First-principles data

LDA predicts that orthorhombic In$_{4}$NAs$_{3}$ [Pmm2] (remark: doubtful: it includes the strain energy of another functional's geometry) has an E$_{form}$ of -0.09 eV per atom.
GGA-PBEsol gives Sc2Cd [Cmcm] an E$_{form}$ of -0.22 eV per atom.
r²SCAN gives orthorhombic PbHg$_{4}$Se$_{4}$Te [Imm2] an E$_{form}$ of -0.24 eV per atom.
HSE gives tetragonal TaTiHfN$_{3}$ [I4mm] (remark: doubtful: it includes the strain energy of another functional's geometry) an E$_{form}$ of -1.51 eV per atom.
GGA-PBEsol predicts that monoclinic TaYO$_{4}$ [C2/m] has an E$_{form}$ of -3.25 eV per atom. As measured, TaYO4 (M' monoclinic, P2/c) has a formation enthalpy of -2067 kJ/mol (powder, 298 K, oxide melt solution calorimetry with literature oxide enthalpies).
r2SCAN+SOC predicts that trigonal Cu$_{9}$Au$_{2}$Pt [P$\bar{3}$m1] has an E$_{form}$ of -0.10 eV per atom.
vdW-DF2 gives monoclinic AgScSe$_{2}$ [P2/m] (remark: doubtful: it includes the strain energy of another functional's geometry) an E$_{form}$ of -1.11 eV per atom.
GGA-PBEsol predicts that Rb2TlAsO4 [Imm2] has an E$_{form}$ of -1.50 eV per atom.
GGA-PBEsol gives HfPt [P4/nmm] an E$_{form}$ of -0.87 eV per atom. In experiments on HfPt (phase not stated), the formation enthalpy is -226.7 kJ/mol (crystal structure not reported).
SevenNet-0 (machine-learned potential) gives NiGe2 [Fm-3m] an E$_{form}$ of -0.22 eV per atom.
PET-OMat-S (machine-learned potential) gives hexagonal InAl$_{2}$P$_{3}$ [P6$_{3}$22] an E$_{form}$ of -0.14 eV per atom.
MACE-MPA-0 (machine-learned potential) predicts that tetragonal Zr$_{2}$Hf [I4/mmm] has an E$_{form}$ of 0.05 eV per atom.